B2 NiGa [Pm3̄m] by r²SCAN → E_form -0.35 eV/atom [experiment: formation enthalpy = -89.7 kJ/mol (give or take 0.02, by high-temperature direct synthesis calorimetry)]
stibnite Sb₂S₃ [Pnma] by rVV10 → E_form -0.31 eV/atom [experiment: formation enthalpy = -36 kcal/mol (298 K)]
intermetallic HfAu₃ [Pmmn] by r2SCAN+D4 → E_form -0.50 eV/atom
Pb₂V₂O₅(SeO₃)₂ [P1̄] by HSE06 → E_form -1.56 eV/atom
Tl₆SeI₄ [P4/mnc] by PBEsol → E_form -0.52 eV/atom [experiment: formation enthalpy = -609.7 kJ/mol, or -0.5745 eV/atom (298 K, EMF)]
antifluorite K₂S by HSE06 → E_form -1.15 eV/atom [experiment: formation enthalpy = -380.7 kJ/mol (298 K)]
half-Heusler TiPtSn by optB88-vdW → E_form -0.83 eV/atom
Pd(IO3)2 [Pbca] by PBEsol → E_form -0.35 eV/atom
SbSeI [Pnma] by MS2 → E_form -0.31 eV/atom [experiment: formation enthalpy = -22.3 kcal/mol, or -0.322 eV/atom (vapour pressure measurement)]
NaCl-type SmS, 4f electrons in the valence by RPBE → E_form -2.08 eV/atom [experiment: formation enthalpy = -103.2 kcal/mol (298 K)]
barium bismuth iron sulfide (Ba₂BiFeS₅) [Pnma] by PBEsol → E_form -1.21 eV/atom
rock-salt LiF by MS2 → E_form -2.95 eV/atom [experiment: formation enthalpy = -146.3 kcal/mol (rock-salt)]